First-principles data

## Ga2AlB2P5 (R3m, no. 160), uniaxial strain ε = +2% along [0001]
r2SCAN results
CBM effective mass: 0.37 m_0

## γ-TeO2, sheared by +6.75% between the [010] and [100] axes
TM results
CBM effective mass: 0.72 m_0

## MgCu2SiS4 (Pmn21), +1% biaxial strain in the (001) plane, other dimensions held
PBEsol results
CBM effective mass: 0.23 m_0

## IrSbP (P21/c, no. 14), under biaxial strain of -0.8% in the (001) plane
PBEsol results
remark: doubtful
CBM effective mass: 0.47 m_0

## NaLiTlPO4 (I-4, no. 82)
r2SCAN results
CBM effective mass: 0.69 m_0

## GaAsO3 (R3m, no. 160)
r2SCAN results
CBM effective mass: 0.37 m_0

## CsICl6 (R-3), -4.5% biaxial strain in the (0001) plane
r2SCAN results
CBM effective mass: 1.32 m_0

## HfTiNi2Si2 (R3m, no. 160), under biaxial strain of -0.5% in the (0001) plane
TM results
CBM effective mass: 0.74 m_0

## SbGa3N4 (Cm)
PBEsol results
CBM effective mass: 0.61 m_0

## zincblende CdSe
r2SCAN results
CBM effective mass: 0.09 m_0
measured: CdSe (F-43m): electron mass = 0.119 m_e (film, doped, 10.5 nm, 4.2 K, cyclotron resonance)

## KCrS2O8 (P-3)
OFR2 results
remark: doubtful
CBM effective mass: 6.62 m_0

## In2Al5Sb6As (R3m, no. 160)
r2SCAN results
remark: doubtful: the gap is so narrow that the bands may be inverted
CBM effective mass: 0.14 m_0